According to r²SCAN, LaRhGe (P2₁3) has a computed VBM–CBM gap of 0.00 eV.
According to HSE06+D3, BaMg(CO₃)₂ (barium magnesium carbonate) (R-3c) has a computed VBM–CBM gap of 6.36 eV.
According to r²SCAN, CsBa₂NbO₅ (I4/mcm) has a computed VBM–CBM gap of 2.36 eV.
At the r²SCAN level, NiGa2 (Fm-3m) shows a computed VBM–CBM gap of 0.00 eV.
In experiments on CuTaN2 (R-3m), the band gap is 1.5 eV (delafossite, powder, diffuse reflectance). According to HSE, delafossite copper tantalum nitride (R-3m) has a computed VBM–CBM gap of 1.51 eV.
According to r²SCAN, ThCuSi (P6₃/mmc) has a computed VBM–CBM gap of 0.00 eV.
According to r²SCAN, TbIrSi₃ (I4mm) (remark: 4f levels left out) has a computed VBM–CBM gap of 0.00 eV.
At the HSE level, Ca₂PCl (I4₁/amd) shows a computed VBM–CBM gap of 2.12 eV.
When RbPb2Br5 (I4/mcm) is measured, the optical gap is 3.51 eV (tetragonal layered, powder, optical absorption spectroscopy). At the HSE level, RbPb₂Br₅ (I4/mcm) shows a computed VBM–CBM gap of 3.82 eV.
According to r²SCAN, Ba₂Ni₂Ga₃Si (Cm) has a computed VBM–CBM gap of 0.00 eV.
According to r²SCAN, AcThNi₄ (P4/nmm) has a computed VBM–CBM gap of 0.00 eV.
According to HSE, Hg₂PtCl₇ (P-1) has a computed VBM–CBM gap of 2.33 eV.